Simulation summary

Q: What does optB88-vdW give for IrZr$_{2}$ [I4/mcm]?
A: The theoretical band gap is 0.00 eV.
Measurements on it find a band gap of 0 eV (a metal, no gap).

Q: What does HSE06@PBE give for a rock salt BaSe(001) slab [Fm$\bar{3}$m] (9.8 Å film)?
A: The theoretical band gap is 2.77 eV.
In experiments on bulk BaSe (Fm-3m), the band gap is 3.58 eV.

Task: estimate the HSEsol result for a (11$\bar{2}$0) thin film of Sb (about 11 Å thick, with Bi for the outermost Sb) (remark: doubtful: the step to a band edge, which was taken from another method's bands, may not hold here).
Answer: theoretical band gap 0.00 eV

Q: What does PBE give for a (10$\bar{1}$0) thin film of InN (about 12 Å thick, with Sc for the outermost In)?
A: The theoretical band gap is 0.73 eV.

Task: estimate the PBE0 result for GeHfO$_{6}$Si [P2].
Answer: theoretical band gap 6.83 eV

Q: What does HSE06 give for HfO$_{4}$Zr [I4$_{1}$/a]?
A: The theoretical band gap is 5.93 eV.

Q: What does PBEsol give for COTi$_{2}$ [R$\bar{3}$m]?
A: The theoretical band gap is 0.00 eV.

Task: estimate the optB88-vdW result for marcasite-type CuSe$_{2}$.
Answer: theoretical band gap 0.00 eV
In the lab, CuSe2 (phase not stated) shows a band gap of 0 eV (a metal, no gap).

Q: What does RPBE+D3 give for a R8 Sn(11$\bar{2}$0) slab (7.0 Å film, hydrogen-capped)?
A: The theoretical band gap is 0.83 eV.
In experiments on bulk Sn (α, Fd-3m), the band gap is 0.0 eV (300 K).

Q: What does PBE give for Hf$_{3}$O$_{8}$Ti [I$\bar{4}$2m]?
A: The theoretical band gap is 3.40 eV.

Q: What does WC give for Pb$_{4}$S$_{3}$Se [Pm$\bar{3}$m]?
A: The theoretical band gap is 0.31 eV.

Q: What does PBE+D3 give for a sheet of SnCuO2 [P4mm] (4 layers)?
A: The theoretical band gap is 0.00 eV.

Q: What does HSE06@PBE give for a sheet of Nb3Br8 [R-3m] (2 layers)?
A: The theoretical band gap is 0.30 eV.
As measured, bulk Nb3Br8 (layer-dimerized low-temperature phase, R-3m) has an optical gap of 0.37 eV (single crystal, FTIR transmission spectroscopy).

Q: What does HSE06@PBE give for a sheet of PbCdTe2 [R3m] (1 layer)?
A: The theoretical band gap is 1.64 eV.

Task: estimate the HSE06 result for a rock salt BaTe(110) slab [Fm$\bar{3}$m] (9.8 Å film).
Answer: theoretical band gap 2.29 eV

Q: What does PBEsol give for a CMoNTa(11$\bar{2}$0) slab [P$\bar{6}$m2] (7.2 Å film)?
A: The theoretical band gap is 0.00 eV.

Task: estimate the HSE06@PBE result for a 2D form of MoSeTe [P$\bar{3}$m1] (3 layers).
Answer: theoretical band gap 1.00 eV

Task: estimate the PBE result for the (100) surface of HfTiGe2Si2 [C2] (4.4 Å film).
Answer: theoretical band gap 0.00 eV

Task: estimate the HSE06 result for the (110) face of hafnon (HfO$_{4}$Si) (9.3 Å film).
Answer: theoretical band gap 6.11 eV
Experiment gives bulk HfO4Si (amorphous) a band gap of 6.0 eV.

Task: estimate the PBEsol+D3+SOC result for InGaTe2 [P-6m2] (remark: doubtful: the gap is so narrow that the bands may be crossed or inverted).
Answer: theoretical band gap 0.05 eV

Q: What does r²SCAN give for a BaFe$_{2}$S$_{4}$(100) slab [I4/m] (10.9 Å film) (remark: doubtful)?
A: The theoretical band gap is 0.00 eV.

Q: What does PBEsol give for a N$_{3}$VZr$_{2}$(10$\bar{1}$0) slab [P$\bar{3}$m1] (10.9 Å film) (remark: doubtful)?
A: The theoretical band gap is 0.00 eV.

Task: estimate the HSE06@PBE result for AsGa$_{5}$P$_{4}$ [I$\bar{4}$].
Answer: theoretical band gap 2.10 eV
In experiments on GaP0.8As0.2 (alloy, F-43m), the band gap is 2.06 eV (polycrystal, indirect, photovoltaic and luminescence).

Q: What does PBEsol give for a wurtzite BN(10$\bar{1}$0) slab (11.1 Å film)?
A: The theoretical band gap is 3.76 eV.
As measured, bulk BN (hexagonal, P63/mmc) has a band gap of 5.95 eV.